Computed values

With HSE06+BSE, we obtain for ordered Sc0.25Al0.75N (Amm2, No. 38) (-2.4% uniaxial strain along [010], other dimensions held) a binding energy Eb of the lowest-energy direct exciton of 0.391 eV and a n(589 nm) with excitonic effects of 2.387.
With GW (G0W0 from PBE), we obtain for RbCs2K2F5 (C2/m) a calculated band gap Eg of 8.72 eV.
With PET-OMat-S (machine-learned potential), we obtain for KLiZnSe2 (I-4m2) (remark: without LO-TO splitting) a maximum zone-center phonon frequency (no LO-TO splitting) of 360 cm^-1.
Calculations on Cs2CaMgAs2 (P-4m2) with DFT (PBEsol) yield a ΔEf of -0.78 eV per atom.
With AM05, we obtain for ZnPbPAs (R3m, No. 160) a cell volume per atom of 25.0 Å3/atom.
Calculations on Ca3VO4 (P2/c, No. 13) with PET-OMat-S (machine-learned potential) yield a bulk modulus B of 115 GPa.
With GAM, we obtain for Ba2LaTaSe6 (R-3, No. 148) a ΔEf of -1.16 eV per atom.
Calculations on LaCoSi3 (Fmm2, No. 42) with MACE-MPA-0 (machine-learned potential) yield a Γ-point frequency of the computational cell's topmost phonon branch of 350.6 cm^-1.
With MACE-MPA-0 (machine-learned potential), we obtain for PtIrNi2Al4 (Pmm2) (remark: without LO-TO splitting) a maximum zone-center phonon frequency (no LO-TO splitting) of 330 cm^-1.
With r2SCAN meta-GGA, we obtain for SnGe2 (P-3m1, No. 164) (-1% biaxial strain in the (0001) plane) a cell volume per atom of 26.4 Å3/atom.
With r2SCAN meta-GGA, we obtain for RbCs4AuP2 (R-3m) a cell volume per atom of 37.5 Å3/atom.
With DFT-LDA, we obtain for Ti3S2Se4 (P-3m1, No. 164) (remark: without LO-TO splitting) a maximum zone-center phonon frequency (no LO-TO splitting) of 373 cm^-1.
With PET-OMat-S (machine-learned potential), we obtain for Y2Rh2In (Immm) a wavenumber of the lowest-lying optical phonon at the Brillouin zone centre (negative if imaginary) of 84.05 cm^-1.
Calculations on AgCuAl (Cc, No. 9) with DFT (PBEsol) yield a vL (polycrystal) of 4.847 km s⁻¹, a polycrystalline transverse sound velocity of 2.246 km s⁻¹ and a Debye temperature ΘD from the average sound velocity of 311.0 K.
Calculations on orthorhombic calcium hydride with DFT-LDA yield a cell volume per atom of 10.9 Å3/atom. In experiments on CaH2 (Pnma), the volume is 12.23 Å³/atom (293 K, diffraction).
With DFT (PBEsol), we obtain for PTeSe (C2/m) (remark: without LO-TO splitting) a maximum zone-center phonon frequency (no LO-TO splitting) of 341 cm^-1.